DFT results

Ni (space group Fm-3m) | DFT (PBE) | volume 10.9 Å³/atom [measured: volume 10.94 Å³/atom (diffraction)]
InGaPSb (space group Pmm2) | DFT (PBEsol) | volume 26.8 Å³/atom
FeB-type titanium monosilicide (space group Pnma, No. 62), (0 0 1) surface, 5.0 Å thick layer | DFT (r2SCAN) | work function 4.36 eV
α-zirconium nitride bromide, 2D form, 1L | HSE06@PBE | calculated smallest direct gap 3.143 eV